Simulation summary

formula; space group; system; theory; remark; computed smallest direct gap [eV]; lab value
MgZnO2; Cm; +4.5% uniaxial strain along [010]; BLYP; -; 1.972; MgZnO2 (alloy, P63mc): band gap 4.5 eV (film)
tetragonal magnesium tin oxide (MgSn₃O₄); P4mm, #99; -; r2SCAN+rVV10; -; 2.003; -
trigonal ordered GaTe₀.₂₅Se₀.₇₅; P3m1, #156; [0001] axis strained by +1%, remaining dimensions unchanged; GW (G0W0@PBE); -; 1.233; -
HfPtS4; P2/m; -3.6% biaxial strain in the (100) plane; PBE+D3(BJ); -; 0.768; -
rhombohedral ordered Sn₀.₇₅Ge₀.₂₅Te; R3m, #160; -1.2% (101̄0) biaxial strain; PBE0; doubtful: the step to a band edge, which was taken from another method's bands, may not hold here; 0.829; -
monoclinic ordered CdBiS₂I₀.₅Br₀.₅; Cm, #8; -; HSE06@PBE; -; 2.546; -
monoclinic As1 Ca1 O6 V1; Cm, #8; (001) in-plane biaxial strain of +1%, no out-of-plane cell relaxation; HSE; -; 3.918; -
orthorhombic tungsten molybdenum silicide (WMo₂Si₆); C222, #21; -3% (001) biaxial strain; LAK; -; 0.797; -
rock-salt lead selenide; Fm3̄m, #225; -; GGA-PBE; -; 0.245; smallest direct gap 0.29 eV (rocksalt, 300 K, direct)
InGaAl2Se6; R3; +1.12% shear strain between [0001] and [1-100]; HSE06@PBE; -; 1.117; -
tetragonal ordered PbZr₀.₅Ti₀.₅O₃; P4mm, #99; (001) in-plane biaxial strain of -3%, no out-of-plane cell relaxation; HSE; -; 3.467; -
orthorhombic lead telluride; Cmcm, #63; -; r2SCAN+rVV10; -; 1.231; PbTe (rocksalt, Fm-3m): smallest direct gap 0.32 eV (300 K)
rhombohedral ordered Sn₀.₅Ge₂.₅N₄; R3̄m, #166; -; DFT-LDA; -; 1.511; -
CaZnO2; P3m1; -; HSE06@PBE; -; 3.294; -
Mg2CrWO8; Amm2; -; HSEsol; -; 3.851; -
trigonal Al1 As1 B2 P2; P3m1, #156; [0001] axis strained by +2.4%, remaining dimensions unchanged; GGA-PBE; -; 1.528; -
rhombohedral ordered YSc₀.₅Al₀.₅N₂; R3̄m, #166; -; HSE06+D3(BJ)-ATM; -; 2.370; -
ScInSi2O7; C2; -; mBJ; -; 5.798; -
cubic carbon; Fd3̄m, #227; pressurized to 2 GPa; GW (G0W0@PBE); -; 7.378; C (diamond, Fd-3m) at ambient pressure: smallest direct gap 7.35 eV
rhombohedral Mg2 Pb3 S4 Se1; R3m, #160; -; GGA-PBE; -; 0.951; -
monoclinic ordered GeS₀.₂₅Se₀.₅Te₀.₂₅; Pm, #6; +3.38% [100]/[010] shear strain; rev-vdW-DF2; -; 0.636; -
perovskite barium zirconium sulfide; -; -1.5% (010) biaxial strain; PBE0@PBE; -; 2.591; unstrained BaZrS3 (Pnma): band gap 1.94 eV (powder)
HfWO5; Pmma; at 10 GPa; r²SCAN; -; 0.453; -
Bi2Br3I3; -; sheet, +4.8% uniaxial strain in its plane, at right angles to a shortest lattice vector; HSE06@PBE; -; 3.507; -
ordered InSe₀.₅S₀.₅; -; nanosheet; HSE; -; 2.753; -
tetragonal silicon disulfide; I4̄2d, #122; uniaxially strained by -4.5% along [100]; r²SCAN; -; 3.538; -
ordered W₀.₅Mo₀.₅S₂; -; nanosheet; HSE06@PBE; -; 2.393; -
2H-tin disulfide; P3̄m1, #164; -; DFT-LDA; -; 1.568; smallest direct gap 2.88 eV (CdI2 type (C6), direct transition, optical absorption)
trigonal ordered In₀.₂₅Ga₀.₇₅S; P3m1, #156; -; PBE+D3(BJ); -; 1.172; -
orthorhombic ordered Al₂Ge₀.₅Si₀.₅S₅; Pmn2₁, #31; -0.8% (001) biaxial strain; GGA-PBE; -; 2.107; -
orthorhombic potassium niobate; -; +2.25% [100]/[010] shear strain; rSCAN; -; 3.595; -
tetragonal cadmium gallium aluminum selenide (CdGaAlSe₄); I4̄, #82; -; GGA-PBEsol; -; 1.776; -